DFT results

1. cubic SnHf6Sb [Pm-3, #200]: r2SCAN meta-GGA theoretical bandgap energy 0.00 eV
2. trigonal NiS2O6F2 [P-3, #147]: GW (G₀W₀@r2SCAN) theoretical bandgap energy 7.13 eV
3. La2ZnTiO6 [P21/c]: HSE06 hybrid DFT theoretical bandgap energy 4.69 eV [experiment: band gap 3.9 eV (powder, diffuse reflectance)]
4. orthorhombic HfCuRbSe2S [Cmcm, #63]: HSE06 hybrid DFT theoretical bandgap energy 1.36 eV
5. trigonal InMgCeCl6 [P-31c, #163]: r2SCAN+U theoretical bandgap energy 2.15 eV
6. orthorhombic CrBa2HO3 [Immm, #71]: r2SCAN meta-GGA theoretical bandgap energy 0.77 eV
7. monoclinic ordered Ba0.5Sr0.25Ca0.25Te [P2/m, #10]: GW (G₀W₀@r2SCAN) theoretical bandgap energy 2.97 eV
8. orthorhombic Sb3AsS6 [Cmc2_1, #36]: HSE06 hybrid DFT theoretical bandgap energy 2.13 eV
9. monoclinic Ca3NBr3 [P2_1/m, #11]: HSE06 hybrid DFT theoretical bandgap energy 3.74 eV
10. orthorhombic NpLi5N4 [Immm, #71]: HSE06 hybrid DFT theoretical bandgap energy 1.82 eV
11. monoclinic In2Ir5B4 [Cm, #8]: r2SCAN meta-GGA theoretical bandgap energy 0.00 eV
12. orthorhombic MnSr2BaSe4 [Cmcm, #63]: HSE06 hybrid DFT theoretical bandgap energy 2.62 eV
13. SrCaAgGa [Amm2]: r2SCAN meta-GGA theoretical bandgap energy 0.00 eV
14. orthorhombic NbAsPCl13 [Cmc2_1, #36]: HSE06 hybrid DFT theoretical bandgap energy 3.35 eV
15. rhombohedral AlPtSr2O6 [R-3m, #166]: HSE06 hybrid DFT theoretical bandgap energy 0.00 eV
16. rhombohedral MnTl3K3O8 [R-3m, #166]: HSE06 hybrid DFT theoretical bandgap energy 2.27 eV
17. monoclinic MnBiF5 [C2/c, #15]: r2SCAN+U theoretical bandgap energy 3.20 eV
18. C12H12N2O2S2 [P21/c]: r2SCAN+rVV10 theoretical bandgap energy 3.07 eV
19. CsLa2CuSe4 [Cmcm]: HSE06 hybrid DFT theoretical bandgap energy 1.79 eV
20. hexagonal Zr3CaN4 [P6_3/mmc, #194]: HSE06 hybrid DFT theoretical bandgap energy 0.00 eV
21. cubic ordered Mo3Ge0.5Si0.5 [Pm-3, #200]: r2SCAN meta-GGA theoretical bandgap energy 0.00 eV
22. Cs2TeI [Cmcm]: HSE06 hybrid DFT theoretical bandgap energy 0.00 eV
23. tetragonal Al8Fe4Tb [I4/mmm, #139]: r2SCAN meta-GGA (remark: 4f levels left out) theoretical bandgap energy 0.00 eV
24. PtIn2Bi2Se2 [C2/m]: HSE06 hybrid DFT theoretical bandgap energy 0.00 eV